Calculated properties

1. CaOF (space group C2/m): DFT (LDA) (remark: doubtful: it includes the strain energy of another functional's geometry) formation enthalpy -3.31 eV/atom
2. W3Mo (space group Cmmm): SevenNet-l3i5 (machine-learned potential) formation enthalpy -0.03 eV/atom
3. LiYTe2 (space group R-3m): DFT-PBEsol volume 27.5 Å^3/atom
4. Nb4Co5Ir3 (space group P2/m): DFT-HSE06 (remark: doubtful) volume 14.4 Å^3/atom
5. NbMo2 (space group Cmcm), pressure: 2 GPa: DFT-HSE06 volume 16.0 Å^3/atom
6. TiGeSi (space group C2/m): SCAN (remark: doubtful: it includes the strain energy of another functional's geometry) formation enthalpy -0.32 eV/atom
7. Y2SbAs (space group P4/mmm): DFT (LDA) transverse elastic wave velocity in the polycrystal 2.799 km/s, Debye temperature from elastic wave velocities 313.5 K
8. V2Fe3Al (space group P4/mmm): PBEsol+DMFT largest screened d-shell local moment in the paramagnetic phase 0.789 μ_B, largest instantaneous d-shell magnetic moment 1.845 μ_B, quasiparticle mass enhancement 1.772
9. Li2SrGeSe2S2 (space group Fmm2): DFT-PBEsol transverse elastic wave velocity in the polycrystal 2.388 km/s, Debye temperature from elastic wave velocities 283.1 K
10. AtI3 (space group Cmc2_1): rVV10 volume 44.4 Å^3/atom
11. W3RhAl4 (space group Cmmm): PET-OMat-S (machine-learned potential) (remark: without LO-TO splitting) ω_max(Γ) 371 cm-1
12. TiRhAs (space group F-43m), +1% [111] uniaxial strain: DFT-PBEsol volume 16.5 Å^3/atom [experiment: unstrained TiRhAs (Pnma): volume = 14.88 Å³/atom (diffraction)]
13. CsRbAu2F8 (space group Imm2): HISS+SOC computed band gap 5.82 eV
14. TiCo3Al2 (space group P4/mmm): PBEsol+SOC average DOS within approximately ±0.4 eV of the Fermi level 0.658 states/eV per atom, maximum spin magnetic moment on a single atom 0.414 μ_B, largest magnitude of the atomic orbital moment μ_L 0.015 μ_B
15. InGaAl2Sb3As (space group Cm): BEEF-vdW (remark: doubtful: the gap is so narrow that the bands may be inverted) direction-averaged hole mass m_h (harmonic mean) 0.062 m0
16. Hf4ZrRh (space group P4/mmm): HISS volume 21.0 Å^3/atom
17. Mg3Ga (space group I4/mmm): DFT (LDA) formation enthalpy -0.09 eV/atom
18. ScTaO4 (space group I41md): PET-OMAD-S (machine-learned potential) bulk modulus 200 GPa
19. AsNO (space group I2_12_12_1): DFT-PBEsol computed lowest direct band-gap energy E_dir 2.853 eV
20. Sc2PbSnO6 (space group R3), +3% biaxial strain in the (0001) plane: SG4 volume 13.4 Å^3/atom
21. Al2AsSb (space group R3m): PET-MAD-S 1.6 (machine-learned potential) single-crystal elastic constant C44 29.46 GPa, ν_H 0.266, Vickers hardness H_V from an empirical formula 4.834 GPa, polycrystalline longitudinal sound velocity 5.026 km/s, transverse elastic wave velocity in the polycrystal 2.837 km/s, Debye temperature from elastic wave velocities 316.5 K
22. Ba2CdCu (space group R3m): DFT (LDA) (remark: doubtful: it includes the strain energy of another functional's geometry) formation enthalpy -0.08 eV/atom
23. Mg3Cd3SeTe5 (space group P3m1): vdW-DF2 electron effective mass 0.09 m0
24. Ca2Ge4AsP3 (space group Pm), +6.75% [010]/[001] shear strain: rev-vdW-DF2 average DOS within approximately ±0.2 eV of the Fermi level 0.069 states/eV per atom, E_strained − E_unstrained 17.86 meV/atom, tangential stress 3.838 GPa